DFT results

Q: What does LDA (VWN) give for a 2D slab of trigonal SSeW [P$\bar{3}$m1, no. 164] (4 layers)?
A: The calculated minimum direct band gap is 1.724 eV.
Experimentally, SSeW (alloy, P63/mmc) has an optical gap of 1.77 eV (1 layer, micro-photoluminescence peak).

Q: What does DFT-PBEsol give for the (010) surface of monoclinic HfO2 [P21/c] (10.3 Å film)?
A: The calculated minimum direct band gap is 1.787 eV.
When bulk HfO2 (monoclinic, P21/c) is measured, the smallest direct gap is 5.61 eV (powder, 300 K, diffuse reflectance).

Q: What does DFT (LDA) give for Mg2CdO3 [P-3m1]?
A: The calculated minimum direct band gap is 2.352 eV.

Q: What does PBE0@PBE give for the (11-20) surface of HfSiC2 [R3m] (8.3 Å film)?
A: The calculated minimum direct band gap is 2.263 eV.

Q: What does PBE0@PBE give for orthorhombic Al$_2$GaP$_3$ [Imm2, no. 44]?
A: The calculated minimum direct band gap is 3.295 eV.

Q: What does PBE0@PBE give for monoclinic Bi$_2$Br$_3$I$_3$ [Cm, no. 8]?
A: The calculated minimum direct band gap is 3.634 eV.

Q: What does DFT-PBE give for the (010) surface of HfTiO4 [P21/m] (5.5 Å film)?
A: The calculated minimum direct band gap is 3.615 eV.

Task: estimate the DFT-HSE06 result for the (110) surface of chalcopyrite LiInTe2 [I-42d] (6.9 Å film).
Answer: calculated minimum direct band gap 2.430 eV
In the lab, bulk LiInTe2 (tetragonal, I-42d) shows a band gap of 1.5 eV (direct).

Q: What does HSEsol give for 4H-Ge (0001) (13.4 Å film, hydrogen-capped)?
A: The calculated minimum direct band gap is 0.910 eV.

Q: What does DFT (LDA) give for the (010) surface of In3PSb2 [Imm2] (20.1 Å film) (remark: doubtful: the gap is so narrow that the bands may be crossed or inverted)?
A: The calculated minimum direct band gap is 0.107 eV.

Task: estimate the DFT-PBE result for monoclinic AlAs$_4$Ga$_4$Sb [Cm, no. 8].
Answer: calculated minimum direct band gap 0.504 eV

Q: What does HSE06@PBE give for a sheet of SnPtS4 [P2/m] (2 layers)?
A: The calculated minimum direct band gap is 2.184 eV.

Task: estimate the HSE06@PBE result for the (110) surface of pyrite-type ZnSe2 [Pa-3] (4.5 Å film).
Answer: calculated minimum direct band gap 2.154 eV

Q: What does HSE06@PBE give for the (010) surface of monoclinic KO3Cl [P21/m] (16.8 Å film)?
A: The calculated minimum direct band gap is 6.977 eV.
As measured, bulk KO3Cl (P21/m) has a band gap of 8.0 eV (reflection and photoemission yield spectra).

Task: estimate the DFT-PBEsol result for a 2D slab of alpha-GeSe [Pnma, no. 62] (3 layers).
Answer: calculated minimum direct band gap 0.872 eV
In experiments on GeSe (Pnma), the smallest direct gap is 1.52 eV (nanostructure, 4 layers, diffuse reflectance).

Task: estimate the DFT-PBEsol result for trigonal In$_6$N$_5$P (10$\bar{1}$0) [P31m, no. 157] (5.5 Å film).
Answer: calculated minimum direct band gap 0.808 eV

Q: What does HSE06@PBE give for hexagonal CaClH (11$\bar{2}$0) [P6$_3$/mmc, no. 194] (5.8 Å film)?
A: The calculated minimum direct band gap is 4.195 eV.

Q: What does DFT-PBEsol give for orthorhombic Cd$_5$S$_4$Se (100) [Imm2, no. 44] (8.3 Å film)?
A: The calculated minimum direct band gap is 1.588 eV.

Task: estimate the HSE06@PBE result for orthorhombic Li$_2$NbO$_6$Ta (010) [Amm2, no. 38] (13.1 Å film).
Answer: calculated minimum direct band gap 5.389 eV

Q: What does HSE03 give for hexagonal CSi (11$\bar{2}$0) [P$\bar{6}$m2, no. 187] (9.3 Å film)?
A: The calculated minimum direct band gap is 1.489 eV.
Experimentally, bulk CSi (cubic, F-43m) has a smallest direct gap of 6.0 eV (300 K).

Q: What does PBE0@PBE give for orthorhombic KNaTe [Pnma, no. 62]?
A: The calculated minimum direct band gap is 3.350 eV.

Q: What does revPBE give for CuPt-ordered Ga2PAs [R3m]?
A: The calculated minimum direct band gap is 0.617 eV.
Experimentally, GaP0.5As0.5 (alloy, F-43m) has a smallest direct gap of 2.04 eV (polycrystal, 1e+17 carriers per cm³, 300 K, electroreflectance).

Q: What does DFT (LDA) give for a 2D slab of monoclinic S$_8$Sn$_3$Zr [P2/m, no. 10] (1 layer)?
A: The calculated minimum direct band gap is 1.113 eV.

Task: estimate the DFT-r2SCAN result for the (11-20) surface of Mg3STe2 [P3m1] (8.7 Å film).
Answer: calculated minimum direct band gap 3.045 eV